DFT results

Crystal	Space group	Functional	Average volume per atom [Å³/atom]	experiment
Sr₂P₇Cl	C2/c	r2SCAN+rVV10	24.2	-
Rb₂PuAs₂O₆	C2/m	r2SCAN	20.7	-
intermetallic BaPd₃Pt₂	P6/mmm	r2SCAN	19.5	-
yttrium rhodium antimonide (Y₂Rh₂Sb)	Immm	r2SCAN	21.1	-
Tl2MnCl2F2	I4/mmm	r2SCAN+U+rVV10	21.3	-
intermetallic La₇Cu₃	P6₃mc	r2SCAN	30.3	-
KGd(BH₄)₄	P2₁/c	r2SCAN	10.0	-
strontium ruthenium aluminum boride (SrRu₂Al₂B)	P4/mmm	r2SCAN	17.0	-
MnFe₃Sn₂(PO₄)₆	R3	r2SCAN+U	12.3	-
CaCo2Ga2B	P4/mmm	r2SCAN	14.1	-
lithium gallium chloride (LiGaCl₄)	I4̄	r2SCAN+rVV10	24.9	-
Sc2CrRh9	P4/mmm	r2SCAN	14.4	-
intermetallic Ca₃Au₉Zn₂	Immm	r2SCAN	20.6	-
intermetallic MgRhIn	P4₂/mmc	r2SCAN	20.2	-
K2Cu3P4O12F4	P21/c	r2SCAN	12.8	volume = 12.69 Å³/atom (120 K, diffraction)
calcium lanthanum sulfide (Ca₂LaS₃)	P3̄m1	r2SCAN	23.9	-